Simulation summary

At the B3LYP level, Sc2InGaN4 [P3m1] (on the lattice of Sc2InAlN4) shows a calculated band gap of 2.85 eV.
At the DFT-PBEsol level, the magnesium cadmium zinc telluride MgCd2ZnTe4 [Pm, no. 6] shows a calculated band gap of 0.96 eV.
According to HSE06+D3(BJ), a sheet of CdSnCl6 has a calculated band gap of 4.31 eV.
At the DFT (LDA) level, the copper tin oxide CuSn3O4 [P4mm, no. 99] (at 3 GPa) shows a calculated band gap of 0.00 eV.
At the DFT-r2SCAN level, the lanthanum nickel silicide LaNiSi [I41md, no. 109] (-4.5% biaxial strain in the (001) plane) shows a calculated band gap of 0.00 eV. In the lab, unstrained LaNiSi (I41md) shows a band gap of 0 eV (a metal, no gap).
At the DFT-PBE level, CoAgCuPd [P3m1] (+2.4% biaxial strain in the (0001) plane, other dimensions held) shows a calculated band gap of 0.00 eV.
According to HSEsol, SnSeS [P1, no. 1] (+0.5% biaxial strain in the (001) plane) has a calculated band gap of 1.31 eV. When SnSeS (alloy, P-3m1) is measured, the band gap is 1.59 eV (nanostructure, diffuse reflectance).
According to DFT-PBEsol, EuAl4 intermetallic [I4/mmm, no. 139] has a calculated band gap of 0.00 eV.
At the r2SCAN+rVV10 level, Sn2Ge7Si3 [P3m1, no. 156] shows a calculated band gap of 0.00 eV.
At the rVV10 level, wurtzite SnC [P63mc, no. 186] shows a calculated band gap of 0.59 eV.
According to HSE06@PBE, the lanthanum yttrium aluminum oxide LaYAl2O6 [I-42m, no. 121] (-3.6% biaxial strain in the (001) plane) has a calculated band gap of 5.04 eV.
At the GW (G₀W₀@PBE) level, wurtzite LiF [P63mc] (+1% biaxial strain in the (0001) plane) shows a calculated band gap of 11.91 eV. As measured, unstrained LiF (Fm-3m) has a band gap of 14.2 eV.